DFT results

We ran HSE03 on AgNO3 in R-3c and found that its calculated bandgap energy is 0.00 eV.
We ran LDA on AlB2-type NbB2 in P6/mmm and found that its calculated bandgap energy is 0.00 eV. As measured, it has a band gap of 0 eV (a metal, no gap).